DFT results

[PET-MAD-S 1.6+D3(BJ) (machine-learned potential)] PbMgSe2 in P3m1, on the lattice of PbCdSe2 (remark: without LO-TO splitting): highest Γ-point phonon frequency = 265 cm-1
[PET-OMat-S (machine-learned potential)] CuPt-ordered In0.5Ga0.5Sb in R3m, #160, [11-20] axis strained uniaxially by +1% (remark: without LO-TO splitting): highest Γ-point phonon frequency = 192 cm-1
[DFT-PBEsol] Sc2GaAlO6 in Cm, #8 (remark: without LO-TO splitting): highest Γ-point phonon frequency = 760 cm-1
[DFT-PBE] Al2Rh in P4/mmm, +2.25% shear strain between [100] and [001] (remark: without LO-TO splitting): highest Γ-point phonon frequency = 359 cm-1
[PET-OMat-S (machine-learned potential)] WMoCu5Ir in Amm2 (remark: without LO-TO splitting): highest Γ-point phonon frequency = 231 cm-1
[DFT-PBEsol] CrSi2 in Fm-3m, #225 (remark: without LO-TO splitting): highest Γ-point phonon frequency = 326 cm-1 [experimental value: CrSi2 (P6222): highest zone-centre phonon = 456 cm⁻¹ (the highest Raman-active mode, at 295 K, by Raman spectroscopy, on a single crystal)]
[SevenNet-0 (machine-learned potential)] naquite (FeSi) (remark: without LO-TO splitting): highest Γ-point phonon frequency = 397 cm-1 [experimental value: highest zone-centre phonon = 454 cm⁻¹ (cubic B20, single crystal, 4 K, far-infrared reflectivity)]
[MACE-MPA-0 (machine-learned potential)] LaSc3O6 in P3m1, #156 (remark: without LO-TO splitting): highest Γ-point phonon frequency = 637 cm-1
[DFT-r2SCAN] GaAlAsSb in Pmm2, #25, in the unit cell of GaAlPSb (remark: without LO-TO splitting): highest Γ-point phonon frequency = 370 cm-1
[MACE-MPA-0 (machine-learned potential)] Co2NiSi6 in I4/mmm, #139 (remark: without LO-TO splitting): highest Γ-point phonon frequency = 366 cm-1
[PET-OMAD-S (machine-learned potential)] Ti5HfCN5 in P3m1 (remark: without LO-TO splitting): highest Γ-point phonon frequency = 677 cm-1
[DFT-PBEsol] LaTaO4 in Cmmm (remark: without LO-TO splitting): highest Γ-point phonon frequency = 786 cm-1 [experimental value: LaTaO4 (P21/c): highest zone-centre phonon = 832 cm⁻¹ (polycrystal, 97.5% dense, infrared reflectivity fit)]
[PET-MAD-S 1.6 (machine-learned potential)] GeSi7 in P-4m2, -3% biaxial strain in the (001) plane (remark: without LO-TO splitting): highest Γ-point phonon frequency = 527 cm-1
[RPBE] CsICl2 in R-3m, #166 (remark: doubtful: it relaxed to a cell whose proportions differ from the given one's by over 8%; without LO-TO splitting): highest Γ-point phonon frequency = 241 cm-1
[DFT-PBEsol] CaZn2P2 in P-3m1, #164, ε_biax = +1% in the (0001) plane (remark: without LO-TO splitting): highest Γ-point phonon frequency = 295 cm-1
[MACE-MPA-0 (machine-learned potential)] BaCaIrO4 in I4mm, #107 (remark: without LO-TO splitting): highest Γ-point phonon frequency = 610 cm-1
[r2SCAN+rVV10] SiC in P-6m2, +2% uniaxial strain along [1-100], other dimensions held (remark: without LO-TO splitting): highest Γ-point phonon frequency = 988 cm-1 [experimental value: unstrained SiC (3-layer polytype, F-43m): highest zone-centre phonon = 795 cm⁻¹ (Raman)]
[GFN1-xTB (tight binding)] ordered Zr0.25Ti0.75O2 in Cmmm, #65, shear strain of +3% between the [100] and [010] directions (remark: without LO-TO splitting): highest Γ-point phonon frequency = 682 cm-1
[PET-MAD-S 1.6 (machine-learned potential)] Al4PAs2Sb in P3m1 (remark: without LO-TO splitting): highest Γ-point phonon frequency = 428 cm-1
[PET-OMat-S (machine-learned potential)] MoS2, sheet, +2.4% in-plane biaxial strain (remark: without LO-TO splitting): highest Γ-point phonon frequency = 449 cm-1
[Stillinger-Weber (force field)] HgZnSeTe in R3m (remark: without LO-TO splitting): highest Γ-point phonon frequency = 306 cm-1
[SevenNet-0 (machine-learned potential)] SrAl2ZrO6 in I-42m, #121 (remark: without LO-TO splitting): highest Γ-point phonon frequency = 740 cm-1
[DFT-r2SCAN] CoGe in Pm-3m, #221 (remark: without LO-TO splitting): highest Γ-point phonon frequency = 175 cm-1
[DFT-PBEsol] MoPt in P4/mmm, on the lattice of CoPt (remark: without LO-TO splitting): highest Γ-point phonon frequency = 272 cm-1
[DFT-PBEsol] GeSi2 in C2/m, #12, [100] axis strained uniaxially by +3.6% (remark: without LO-TO splitting): highest Γ-point phonon frequency = 476 cm-1
[DFT-r2SCAN] L10 TiGa in P4/mmm, #123, [001] axis strained uniaxially by -2.4% (remark: without LO-TO splitting): highest Γ-point phonon frequency = 280 cm-1
[PET-OMAD-S (machine-learned potential)] TaSiC2 in R3m, #160 (remark: without LO-TO splitting): highest Γ-point phonon frequency = 751 cm-1
[DFT-PBEsol] C in Fd-3m, #227, [110] axis strained uniaxially by -1.5% (remark: without LO-TO splitting): highest Γ-point phonon frequency = 1344 cm-1 [experimental value: unstrained C (diamond, Fd-3m): highest zone-centre phonon = 1332 cm⁻¹ (single crystal, T2g, Raman)]
[PET-OMat-S (machine-learned potential)] HfO2 in P42/nmc (remark: without LO-TO splitting): highest Γ-point phonon frequency = 658 cm-1 [experimental value: HfO2 (P21/c): highest zone-centre phonon = 773 cm⁻¹ (Raman scattering)]
[DFT-PBE] LiAuB2Si2 in P-3m1 (remark: without LO-TO splitting): highest Γ-point phonon frequency = 778 cm-1
[PET-MAD-S 1.6 (machine-learned potential)] NaCaLaBr6 in P312, #149 (remark: without LO-TO splitting): highest Γ-point phonon frequency = 180 cm-1
[DFT-PBEsol] GaPO4 in I-4, #82, in the unit cell of AlPO4 (remark: without LO-TO splitting): highest Γ-point phonon frequency = 1034 cm-1